Simulation summary

According to r²SCAN, Sc₂Ag in I4/mmm has a ΔH_f of -0.15 eV per atom.

At the GGA-PBEsol level, Ti4NO in I41md (remark: doubtful: the cell is unstable against strain in DFT) shows a C11 of 401.1 GPa, a C12 of 111.9 GPa, a C13 of 110.4 GPa, a C33 of 424.1 GPa and a C44 of 151.7 GPa.

At the HSE level, Co₂Ag in I4/mcm shows a magnetization M of 1.38 μB per atom.

Experiment gives unstrained As2S2Se (amorphous) an optical gap of 1.79 eV (298 K, photon energy where absorption coefficient is about 8 cm-1, optical transmission). According to HSE06+D3, As₂S₂Se in R-3m (-0.75% biaxial strain in the (0001) plane) has a calculated VBM–CBM gap of 1.33 eV.

According to PET-OMAD-S (machine-learned potential), MgTaRuCu in P4₂/mmc has a ΔE vs. F-43m order of 17.27 meV per atom.

According to rSCAN, NbNi₂Si in Fm-3m has a density of states N(E) averaged over approximately E_F ± 0.2 eV of 0.471 states/eV per atom and a mean Fermi velocity ⟨v_F⟩ of 4.790 10⁵ m/s.

According to LDA, NaRuS₂ in P-3m1 has a ΔH_f of -0.79 eV per atom.

At the rSCAN level, YLuN₂ in P-3m1 (at 16 GPa) shows a mean atomic volume of 12.9 A^3/atom.

According to CHGNet 0.3.0+D3(BJ) (machine-learned potential), β-tetrathiafulvalene (C₆H₄S₄) (at 0.5 GPa) has a lowest zone-center optical phonon frequency (negative if imaginary) of -38.36 1/cm.

According to PET-MAD-S 1.6 (machine-learned potential), BeZnSnGeP₄ in Aem2 has a v_t (polycrystal) of 3.409 km s⁻¹ and a θ_D from the mean sound velocity of 413.9 K.

According to HSE06+D3(BJ), C₇H₁₃ClN₂O₅ in P2₁/c has a calculated VBM–CBM gap of 6.16 eV.

According to LAK, Ta₅Mo in Cmmm has a calculated VBM–CBM gap of 0.00 eV.

At the r²SCAN level, V2MoGe2 in P4/mbm (-1% biaxial strain in the (110) plane) shows a mean atomic volume of 14.2 A^3/atom.

According to GW (G0W0@r2SCAN), In₇P₃As₃Sb in Imm2 (+2.25% shear strain between [100] and [001]) has a calculated VBM–CBM gap of 0.43 eV.

At the r²SCAN level, RbNiO₆I in P312 (at 4.5 GPa) (remark: doubtful) shows a directionally averaged hole effective mass (harmonic mean) of 3.690 m₀.

When NiFe (alloy, Fm-3m) is measured, the saturation moment per atom is 1.64 μB (magnetic induction). According to PBEsol+SOC, L10 NiFe in P4/mmm has a magnetization M of 1.57 μB per atom.